DFT results

HSE run on monoclinic Hg3TeS2 (space group Cc) (remark: without spin-orbit coupling) finished: computed Eg = 0.1 eV
HSE run on monoclinic ZnFeO4 (space group P2/c) finished: computed Eg = 1.2 eV
DD-r²SCANH with spin-orbit coupling run on In2MoO6 (space group P321) finished: computed Eg = 3.8 eV
r²SCAN run on orthorhombic Np (space group Pnma) finished: computed Eg = 0.0 eV; vs experiment: band gap 0 eV (a metal, no gap)
HSE run on monoclinic TlTa3O9 (space group P21/m) finished: computed Eg = 3.1 eV
G0W0 with spin-orbit coupling run on orthorhombic BaIn2Sb4 (space group Pnma) finished: computed Eg = 0.5 eV; vs experiment: band gap 0.1 eV (approximate)
r²SCAN+rVV10 run on GaSiP (space group Imm2) finished: computed Eg = 1.2 eV
HSE run on Ga3O3(AsO4) (space group R3m) finished: computed Eg = 4.7 eV
DD-RSH-CAM run on rhombohedral Al4C3 finished: computed Eg = 2.3 eV; vs experiment: band gap 2.3 eV (single crystal, optical absorption)
HSE run on tetragonal ordered CdSe0.8S0.2 (space group I-4) finished: computed Eg = 1.6 eV
DD-r²SCANH with spin-orbit coupling run on rhombohedral BaHf(BO3)2 (space group R-3) finished: computed Eg = 8.4 eV
HSE run on In2V2O7 (space group C2/m) finished: computed Eg = 2.1 eV
DD-r²SCANH with spin-orbit coupling run on triclinic Ca4ZrN4 (space group P-1) finished: computed Eg = 2.7 eV
r²SCAN+rVV10 run on chalcopyrite-type CuPN2 finished: computed Eg = 2.1 eV
r²SCAN run on monoclinic Dy4MgS7 (space group Cm) (remark: 4f levels left out) finished: computed Eg = 1.3 eV
DD-r²SCANH with spin-orbit coupling run on tetragonal AgZn2InS4 (space group I-42m) finished: computed Eg = 2.6 eV; vs experiment: Ag0.5In0.5ZnS2 (alloy): optical gap 1.95 eV (solid solution of ZnS and AgInS2)
HSE run on tetragonal ordered CaHg0.5Zn0.5S2 (space group I-42m) finished: computed Eg = 2.6 eV
r²SCAN+U run on Mg2CoNb2O8 (space group C2/c) finished: computed Eg = 3.1 eV
HSE run on cubic Na2Mg2(SO4)3 (space group P213) finished: computed Eg = 6.9 eV
HSE run on triclinic Ge2Te3 (space group P1) finished: computed Eg = 1.7 eV
HSEsol run on Bi2MgSnO6 (space group R3) finished: computed Eg = 4.3 eV
HSE run on trigonal KScW2O8 (space group P-3m1) finished: computed Eg = 5.8 eV
HSE run on rhombohedral Sr3Sc4O9 (space group R3) finished: computed Eg = 5.4 eV
r²SCAN+rVV10 run on TiTe4 (space group P4/mcc) finished: computed Eg = 0.0 eV
HSE run on rhombohedral AlSe (space group R3m) finished: computed Eg = 1.9 eV
DD-RSH-CAM with spin-orbit coupling run on zircon-type ZrSiO4 finished: computed Eg = 8.0 eV; vs experiment: band gap 6.5 eV (body-centred tetragonal, approximate experimental value)
HSE run on orthorhombic Y2TeSe2 (space group Pnma) finished: computed Eg = 0.8 eV
G0W0 with spin-orbit coupling run on rhombohedral ordered Hg0.5Zn0.5S (space group R3m) finished: computed Eg = 1.5 eV
HSE run on tetragonal CsTlHg2Se4 (space group I-42m), ISPIN = 1 finished: computed Eg = 0.0 eV
r²SCAN run on orthorhombic BaPt2Al (space group Pmmn) finished: computed Eg = 0.0 eV
HSE run on monoclinic ZrO2 (space group P21/m) finished: computed Eg = 5.9 eV; vs experiment: ZrO2 (phase not stated): band gap 5.8 eV
r²SCAN+rVV10 run on tetragonal Fe2Zn (space group I4/mmm) finished: computed Eg = 0.0 eV